hexagonal indium cadmium antimonide (InCdSb) (P63mc)
functional: r2SCAN
mass density: 6.935 g/cm^3
avg. NN distance rNN: 2.996 angstrom
lattice constant a: 4.309 angstrom
lattice parameter c: 10.39 angstrom
mean distance d_avg of the 6 nearest atoms from the Cd site: 3.052 angstrom

MgCdZn2Se4 (R3m)
functional: r2SCAN
average electron effective mass: 0.14 m₀

rhombohedral Sc2TeS (R3m)
functional: r2SCAN
lattice constant a: 3.808 angstrom
lattice parameter c: 20.17 angstrom
mass density: 4.907 g/cm^3
avg. NN distance rNN: 2.675 angstrom

rhombohedral Al2TeSe (R3m), in the Ga2TeSe lattice
functional: HSEsol
calculated minimum direct band gap: 1.750 eV

rhombohedral Pb3SnSTe3 (R3m), +2% strain applied along the [0001] axis
functional: PBEsol
remark: doubtful: differences from other cells or methods may come from unequal k-meshes, smearings or other settings
min. optical phonon freq. at Γ (imag. as negative): 34.02 cm⁻¹

Pb2TiS3Se3 (P3m1), on the lattice of Sn2TiS3Se3
functional: optPBE-vdW
D(E) averaged from about 0.2 eV below to about 0.2 eV above EF: 0.346 states/eV per atom

hexagonal ScCuIn intermetallic (P63/mmc)
functional: r2SCAN
D(E) averaged from about 0.2 eV below to about 0.2 eV above EF: 0.694 states/eV per atom

rhombohedral CrF6 (chromium hexafluoride) (R-3), under 1 GPa pressure
functional: vdW-DF3-opt2
min. optical phonon freq. at Γ (imag. as negative): 103.6 cm⁻¹

AlB2N3 (P3m1), at 10 GPa
functional: r2SCAN
min. optical phonon freq. at Γ (imag. as negative): 245.2 cm⁻¹
average lattice thermal conductivity at 300 K: 151.0 W/mK
lattice thermal conductivity perpendicular to the c axis at 300 K: 171.5 W/mK
lattice thermal conductivity κL along c at 300 K: 109.9 W/mK
mean phonon thermal conductivity κph at 300 K, excluding phonon-isotope scattering: 164.0 W/mK

trigonal Cd6S5Se (P3m1)
functional: PBEsol
remark: doubtful
low-frequency dielectric constant: 10.1

rhombohedral Zn5S2Se2Te (R3m)
functional: PET-OMat-S+D3(BJ) (machine-learned potential)
remark: without LO-TO splitting
highest phonon wavenumber at q = 0 (without LO–TO splitting): 329 cm⁻¹

rock-salt quicklime (Fm-3m)
functional: PET-OMat-S (machine-learned potential)
mean atomic volume: 14.2 Å³ per atom
lab value: volume 13.97 Å³/atom (293 K, diffraction)

Cd3Be3Se5Te (P3m1)
functional: GW (G0W0@HSE06)
calculated band gap: 2.37 eV

tetragonal Ba2SeH2 (I4/mmm), +1% (100) biaxial strain, out-of-plane dimension fixed
functional: HISS
min. optical phonon freq. at Γ (imag. as negative): 70.96 cm⁻¹

monoclinic magnesium cadmium sulfide (MgCdS2) (Pm)
functional: BLYP
enthalpy of formation: -1.04 eV per atom

tetragonal RhCu2In intermetallic (P4/mmm)
functional: SevenNet-l3i5 (machine-learned potential)
min. optical phonon freq. at Γ (imag. as negative): 105.9 cm⁻¹